{"formula": "Zn2P2Se6", "sg": "C2/m", "xc": "r²SCAN+rVV10", "mean Zn Bader volume [Å3]": 12.4, "mean P Bader volume [Å3]": 14.6, "mean Se Bader volume [Å3]": 29.3}
{"formula": "Sr3Rh2O6", "sg": "R-3c", "xc": "HSE06", "calculated direct band gap [eV]": 2.56, "calculated Eg^SOC [eV]": 2.48}
{"formula": "Mg3Pd7", "sg": "C2/m", "xc": "r2SCAN", "interband ε2 at 3 eV": 9.9, "interband ε2 at 5 eV": 4.9}
{"formula": "MnSnSe3", "sg": "P21/m", "xc": "r²SCAN+rVV10", "second-order elastic constant C11 [GPa]": 104, "second-order elastic constant C12 [GPa]": 32.6, "second-order elastic constant C13 [GPa]": 17.3, "second-order elastic constant C22 [GPa]": 95.2, "second-order elastic constant C23 [GPa]": 14.4, "second-order elastic constant C33 [GPa]": 41.1}
{"formula": "YMnSi2", "sg": "Pnma", "xc": "r2SCAN", "average QTAIM charge of Y [e]": 1.64, "average QTAIM charge of Mn [e]": 0.30, "average QTAIM charge of Si [e]": -0.97}
{"formula": "Ba2BiGaO6", "sg": "R-3m", "xc": "r2SCAN", "nearest-neighbour Ga–O distance [Å]": 1.99, "nearest-neighbour Bi–O distance [Å]": 2.06, "nearest-neighbour Ba–O distance [Å]": 2.88}
{"formula": "BaIrGeBi", "sg": "P4/nmm", "xc": "r²SCAN+rVV10", "small-sphere absorption in water over the 400–700 nm range [μm²/μm³]": 22, "small-sphere absorption in water over the 700–1350 nm range [μm²/μm³]": 5.3}
{"formula": "Er2Ni21B6", "sg": "Fm-3m", "xc": "r2SCAN", "5d-projected local density of states at the Fermi level per eV per erbium atom": 0.20, "3d-projected local density of states at the Fermi level per eV per nickel atom": 0.57, "2p-projected local density of states at the Fermi level per eV per boron atom": 0.19}
{"formula": "SbCl3F6", "sg": "Cmce", "xc": "r²SCAN+rVV10", "cell volume per atom [Å³/atom]": 17.4, "measured": "volume 18.11 Å³/atom (130 K, diffraction)"}
{"formula": "SmTe3", "sg": "Cmcm", "xc": "r²SCAN+rVV10", "wavelength at the reflectance minimum [nm]": 480, "reflectance at the dip [%]": 27}
{"formula": "ScNiRhIr", "sg": "Pmmm", "xc": "r2SCAN", "real relative permittivity (n² − k²) at 633 nm": -5.4, "imaginary part of the dielectric constant at a wavelength of 633 nm": 18}
{"formula": "Pt3Ga4", "sg": "C2/m", "xc": "r2SCAN", "width of the hyperbolic region [eV]": 0.00, "average interband ε₂ between 800 and 2500 nm": 36}
{"formula": "LaMgAuZn2", "sg": "Imm2", "xc": "r2SCAN", "remark": "metallic, and in good metals electrons carry most of the heat", "K/G": 3.33, "longitudinal wave velocity [km/s]": 3.60, "transverse sound velocity [km/s]": 1.66, "average elastic wave velocity vm [km/s]": 1.88, "Debye temperature θD [K]": 201, "minimum lattice thermal conductivity κ_min [W m-1 K-1]": 0.50}
{"formula": "TiCoIn", "sg": "P-62m", "xc": "r2SCAN", "formation energy per atom [eV atom⁻¹]": -0.15}
{"formula": "LaPtCu4", "sg": "P-6m2", "xc": "r2SCAN", "bulk modulus [GPa]": 125}
{"formula": "Rb2Pb2O3", "sg": "I213", "xc": "r2SCAN", "electron effective mass for density of states calculations [m₀]": 2.6, "CB effective density of states at 300 K [cm⁻³]": 1.1e+20, "CB1–CB2 separation [eV]": 0.00, "effective mass of holes [m₀]": 0.40, "valence band DOS mass [m₀]": 0.38, "Nv at 300 K [cm⁻³]": 5.9e+18}
{"formula": "C12H10F13IN2S", "sg": "P-1", "xc": "r²SCAN+rVV10", "2p-projected electron count per C site in the occupied bands": 2.2, "VBM-referenced center of mass of the occupied C 2p partial DOS [eV]": -6.92, "1s-projected electron count per H site in the occupied bands": 0.6, "VBM-referenced center of mass of the occupied H 1s partial DOS [eV]": -6.46, "2p-projected electron count per N site in the occupied bands": 3.2, "VBM-referenced center of mass of the occupied N 2p partial DOS [eV]": -6.75}
{"formula": "La4Te3", "sg": "I-43d", "xc": "r²SCAN+rVV10", "second-order elastic constant C11 [GPa]": 136, "second-order elastic constant C12 [GPa]": 26.6, "second-order elastic constant C44 [GPa]": 24.6}
{"formula": "CmClF2", "sg": "Cmcm", "xc": "r2SCAN", "formation energy per atom [eV atom⁻¹]": -3.70}
{"formula": "cubic Laves phase HoAl2", "xc": "r2SCAN", "mean Ho Bader volume [Å3]": 18.0, "mean Al Bader volume [Å3]": 20.7}
{"formula": "LaAgAl3", "sg": "I-4m2", "xc": "r2SCAN", "3p-projected electron count per Al site in the occupied bands": 2.3, "occupied Al 3p band centre relative to EF [eV]": -2.77}
{"formula": "LiCoGeO4", "sg": "Imma", "xc": "r²SCAN+U", "abs(CQ) for Co [MHz]": 11.7, "highest NQR transition frequency for Co [MHz]": 2.51, "Ge-site Vzz [×10²¹ V/m²]": -5.71, "(Vxx − Vyy)/Vzz at the Ge site": 0.50, "abs(CQ) for Ge [MHz]": 27.1, "highest NQR transition frequency for Ge [MHz]": 4.42}
{"formula": "Co5(P2O7)4", "sg": "P-1", "xc": "r²SCAN+U", "cell volume per atom [Å³/atom]": 12.3}
{"formula": "SrCa7Mn6Ti2O20", "sg": "P1", "xc": "r²SCAN+U", "formation energy per atom [eV atom⁻¹]": -2.77}
{"formula": "Y4MgRu2Cu", "sg": "R-3m", "xc": "r2SCAN", "ωp [eV]": 4.29, "rms Fermi velocity ⟨v_F²⟩^(1/2) [×10⁵ m/s]": 4.63, "resistivity–mean free path product (ρλ) [×10⁻¹⁶ Ω m²]": 13.1, "minimum unscreened plasma frequency [eV]": 4.17, "maximum plasma energy ħω_p [eV]": 4.35, "ρλ along the most favorable axis [×10⁻¹⁶ Ω m²]": 12.6}
{"formula": "Tl3YI6", "sg": "C2", "xc": "r²SCAN+rVV10", "mean Tl Bader volume [Å3]": 33.3, "mean Y Bader volume [Å3]": 16.1, "mean I Bader volume [Å3]": 52.0}
{"formula": "MnPO3F·2H2O", "sg": "P-1", "xc": "r²SCAN+U+rVV10", "G-modulus [GPa]": 22.8, "Young's modulus E [GPa]": 58.6, "Poisson ratio (ν)": 0.29, "density ρ [g/cm3]": 2.83, "bulk modulus of elasticity [GPa]": 40.8, "universal anisotropy index A^U": 1.0}
{"formula": "InGa3N4", "sg": "P-43m", "xc": "r2SCAN", "4p-projected electron count per Ga site in the occupied bands": 1.0, "VBM-referenced center of mass of the occupied Ga 4p partial DOS [eV]": -3.40, "2p-projected electron count per N site in the occupied bands": 4.2, "VBM-referenced center of mass of the occupied N 2p partial DOS [eV]": -2.67}
{"formula": "Hf3Zr3CuSb2", "sg": "P-62m", "xc": "r2SCAN", "formation energy per atom [eV atom⁻¹]": -0.57}
{"formula": "Ag2CoMnCl6", "sg": "R3", "xc": "r²SCAN+U", "cell volume per atom [Å³/atom]": 21.6}
{"formula": "CsCl-type HoCd", "xc": "r2SCAN", "average QTAIM charge of Ho [e]": 1.39, "average QTAIM charge of Cd [e]": -1.39}
{"formula": "YAuZn2Al", "sg": "Imm2", "xc": "r2SCAN", "3p-projected electron count per Al site in the occupied bands": 3.0, "occupied Al 3p band centre relative to EF [eV]": -3.11}